compound & symmetry & functional & result & measured \\
\hline
RbLiMg(BH$_{4}$)$_{4}$ & Aea2, #41 & r2SCAN with spin–orbit coupling & r2SCAN gap with the coupling 6.96 eV & - \\
CeMgCl6 & C2/m & r2SCAN+rVV10 & volume 26.4 Å³/atom & - \\
RbNaSeO$_{3}$ & P$\bar{3}$m1, #164 & r2SCAN shifted to the HSE06 gap & refractive index at 589 nm (across c) 1.76; refractive index at 589 nm (along c) 1.63 & - \\
Sb$_{2}$OS$_{2}$ & C2/m, #12 & r2SCAN+rVV10 & electron mass (at 2° from a) 0.18 m_e; electron mass (along b) 1.9 m_e; electron mass (at 2° from the normal to the ab plane) 9.3 m_e & - \\
Nb$_{6}$MnAs$_{2}$ & P$\bar{6}$2m, #189 & r2SCAN & states at the Fermi level per eV per atom of its element (Nb 4d) 0.60; states at the Fermi level per eV per atom of its element (Mn 3d) 0.68; states at the Fermi level per eV per atom of its element (As 4s) 0.011; states at the Fermi level per eV per atom of its element (As 4p) 0.086 & - \\
BaCuSbSe3 & P21/m & r2SCAN & r2SCAN gap without the coupling 0.74 eV & - \\
C$_{3}$H$_{2}$N$_{2}$O$_{3}$ & P2$_{1}$/c, #14 & r2SCAN with spin–orbit coupling & valence spin splitting 0.00 meV; valence spin splitting coefficient α 0.00 eV Å; conduction spin splitting 0.00 meV; conduction spin splitting coefficient α 0.00 eV Å & - \\
Ba$_{6}$Ag$_{3}$Zn & P2$_{1}$/m, #11 & r2SCAN & nearest neighbours (Ag–Ag) 2.84 Å; nearest neighbours (Ag–Zn) 3.06 Å; nearest neighbours (Ba–Ag) 3.37 Å & - \\
K$_{2}$TlPaTe$_{4}$ & P2/m, #10 & r2SCAN+rVV10 & mean electron effective mass 10.00 m_e & - \\
Ca$_{3}$Mn$_{2}$Si$_{4}$O$_{14}$ & C2/c, #15 & r2SCAN+U & elastic constant (C46) 6.8 GPa & - \\
CaV2O6 & C2/c & r2SCAN & bulk modulus 38 GPa & CaV2O6 (C2/m): bulk modulus = 49.1 GPa (powder, high-pressure synchrotron X-ray diffraction) \\
Rb$_{2}$TlAg$_{2}$Br$_{7}$ & I4/mmm, #139 & r2SCAN+rVV10 & nearest neighbours (Ag–Br) 2.65 Å; nearest neighbours (Rb–Br) 3.38 Å; nearest neighbours (Tl–Br) 3.62 Å & - \\